Computed values

Hf3NbC4 [Cmmm, orthorhombic] / DFT-HSE06 (remark: without LO-TO splitting) / highest phonon wavenumber at q = 0 (without LO–TO splitting) 738 cm⁻¹
In3GaAl2N6 [P3m1, trigonal], (0001) plane strained biaxially by -1.2% / DFT-r2SCAN (remark: without LO-TO splitting) / highest phonon wavenumber at q = 0 (without LO–TO splitting) 816 cm⁻¹
Cu3In2ScO6 [C2/m, monoclinic] / PET-OMat-S (machine-learned potential) (remark: without LO-TO splitting) / highest phonon wavenumber at q = 0 (without LO–TO splitting) 643 cm⁻¹
molybdenum diphosphide [C2/m, monoclinic], with the lattice vectors of NbP2 / DFT-PBEsol (remark: without LO-TO splitting) / highest phonon wavenumber at q = 0 (without LO–TO splitting) 375 cm⁻¹
HRhS2 [Pmn21, orthorhombic], (010) plane strained biaxially by -1% / r2SCAN+D3(BJ) (remark: without LO-TO splitting) / highest phonon wavenumber at q = 0 (without LO–TO splitting) 2608 cm⁻¹
AgCu2Ga [P-6m2, hexagonal] / DFT-r2SCAN (remark: without LO-TO splitting) / highest phonon wavenumber at q = 0 (without LO–TO splitting) 235 cm⁻¹
ordered Si0.5Ge0.125Sn0.375 [Pmm2, orthorhombic] / GFN1-xTB (tight binding) (remark: without LO-TO splitting) / highest phonon wavenumber at q = 0 (without LO–TO splitting) 475 cm⁻¹
ordered Ga0.5Al0.5BAs2 [Cm, monoclinic], with the lattice vectors of GaAlB2P4 / DFT-PBEsol (remark: without LO-TO splitting) / highest phonon wavenumber at q = 0 (without LO–TO splitting) 745 cm⁻¹
Ba2CoAuN [P4/mmm, tetragonal], at 4.5 GPa / DFT-HSE06 (remark: without LO-TO splitting) / highest phonon wavenumber at q = 0 (without LO–TO splitting) 828 cm⁻¹
lithium peroxide [P42/mnm, tetragonal], (001) plane strained biaxially by -1% / DFT-PBEsol (remark: without LO-TO splitting) / highest phonon wavenumber at q = 0 (without LO–TO splitting) 882 cm⁻¹; vs measured: unstrained LiO (P63/mmc): highest zone-centre phonon 790 cm⁻¹ (powder, Raman)
BaReN3 [Cmcm, orthorhombic], with the lattice vectors of BaMnN3 / DFT-r2SCAN (remark: without LO-TO splitting) / highest phonon wavenumber at q = 0 (without LO–TO splitting) 1350 cm⁻¹
KGaSnSeS3 [P1, triclinic], with the lattice vectors of KGaGeSeS3 / DFT-PBEsol (remark: without LO-TO splitting) / highest phonon wavenumber at q = 0 (without LO–TO splitting) 360 cm⁻¹
dizirconium silicide [I4/mcm, tetragonal], (001) plane strained biaxially by -1.6% / DFT-PBEsol (remark: without LO-TO splitting) / highest phonon wavenumber at q = 0 (without LO–TO splitting) 355 cm⁻¹
Ca2OS [R-3m, rhombohedral] / DFT-PBEsol (remark: without LO-TO splitting) / highest phonon wavenumber at q = 0 (without LO–TO splitting) 352 cm⁻¹
ordered TaMo0.5W0.5C [P3m1, trigonal] / DFT-PBEsol (remark: without LO-TO splitting) / highest phonon wavenumber at q = 0 (without LO–TO splitting) 681 cm⁻¹
LaFeF6 [Fm-3m], -1.6% biaxial strain in the (110) plane / DFT-HSE06 (remark: without LO-TO splitting) / highest phonon wavenumber at q = 0 (without LO–TO splitting) 628 cm⁻¹
Mn4GaAl [Cmmm], -3.6% biaxial strain in the (001) plane / DFT-PBEsol (remark: without LO-TO splitting) / highest phonon wavenumber at q = 0 (without LO–TO splitting) 424 cm⁻¹
Hf2GaC [R-3m, rhombohedral], uniaxial [11-20] strain of +1.5%, laterally clamped / SevenNet-l3i5 (machine-learned potential) (remark: without LO-TO splitting) / highest phonon wavenumber at q = 0 (without LO–TO splitting) 496 cm⁻¹
Ba2CuZn [R3m, rhombohedral], at 1.5 GPa / DFT-r2SCAN (remark: without LO-TO splitting) / highest phonon wavenumber at q = 0 (without LO–TO splitting) 152 cm⁻¹
Ba2AuP [Fm-3m, cubic] / DFT-r2SCAN (remark: without LO-TO splitting) / highest phonon wavenumber at q = 0 (without LO–TO splitting) 140 cm⁻¹
Rb2LiInF6 [Fm-3m, cubic] / DFT-r2SCAN (remark: without LO-TO splitting) / highest phonon wavenumber at q = 0 (without LO–TO splitting) 496 cm⁻¹
TlSe-type In0.5Ga0.5Te [I4/mcm, tetragonal], +2% (110) biaxial strain, out-of-plane dimension fixed / DFT-r2SCAN (remark: without LO-TO splitting) / highest phonon wavenumber at q = 0 (without LO–TO splitting) 220 cm⁻¹
Sc3NiCu2 [Cmmm] / DFT-r2SCAN (remark: without LO-TO splitting) / highest phonon wavenumber at q = 0 (without LO–TO splitting) 243 cm⁻¹
ilmenite-type MnNiO3 [R-3] / DFT-HSE06 (remark: without LO-TO splitting) / highest phonon wavenumber at q = 0 (without LO–TO splitting) 698 cm⁻¹
V4C2PS [P-6m2, hexagonal] / SevenNet-l3i5 (machine-learned potential) (remark: without LO-TO splitting) / highest phonon wavenumber at q = 0 (without LO–TO splitting) 636 cm⁻¹
Rh4Ni2AlIn5 [I4/mmm] / DFT-PBEsol (remark: without LO-TO splitting) / highest phonon wavenumber at q = 0 (without LO–TO splitting) 260 cm⁻¹
LuCoPO [P4/nmm, tetragonal], (001) plane strained biaxially by -1.5% / DFT-PBEsol (remark: without LO-TO splitting) / highest phonon wavenumber at q = 0 (without LO–TO splitting) 588 cm⁻¹
hcp cobalt [P63/mmc, hexagonal], uniaxial strain ε = -2% along [1-100] / DFT-r2SCAN (remark: doubtful: the result may have an error that comes from the set-up or the analysis; without LO-TO splitting) / highest phonon wavenumber at q = 0 (without LO–TO splitting) 144 cm⁻¹
Ni3Sb [Pm-3m, cubic] / DFT-HSE06 (remark: without LO-TO splitting) / highest phonon wavenumber at q = 0 (without LO–TO splitting) 254 cm⁻¹
Ta6NiPt3 [Amm2, orthorhombic] / DFT-PBEsol (remark: without LO-TO splitting) / highest phonon wavenumber at q = 0 (without LO–TO splitting) 184 cm⁻¹
BaLaCu2Ge2 [P-3m1, trigonal] / PET-OMat-S (machine-learned potential) (remark: without LO-TO splitting) / highest phonon wavenumber at q = 0 (without LO–TO splitting) 189 cm⁻¹
CdInGaSe2Te2 [C2], +1.2% uniaxial strain along [001] / DFT-PBEsol (remark: without LO-TO splitting) / highest phonon wavenumber at q = 0 (without LO–TO splitting) 236 cm⁻¹